Calculated properties

Task: estimate the HSE06@PBE result for GaAl$_2$N$_3$ (space group Cmc2$_1$, #36) (-2.4% biaxial strain in the (001) plane).
Answer: theoretical minimum direct band gap 4.863 eV
Experiment gives GaAl2N3 (alloy, P63mc) a band gap of 4.87 eV (film, optical transmittance and reflectance).